DFT results

Cu2O [Pn-3m]
functional: GLLB-SC
m_h* (harmonic average over directions): 0.664 m0
experiment: hole mass 0.575 m_e (cuprite, time-resolved cyclotron resonance)

ZrSi₇C₅Ge₃ [Pm, no. 6]
functional: PET-OMat-S (machine-learned potential)
bulk modulus B_0: 125 GPa

zincblende SiGe [F-43m, no. 216]
functional: PBEsol
formation enthalpy: 0.03 eV per atom

Sn₂S₃Te [Ima2, no. 46], sheared by +3% between the [100] and [001] axes
functional: MACE-MPA-0 (machine-learned potential)
strain energy: 1.138 meV/atom
tangential stress: 0.444 GPa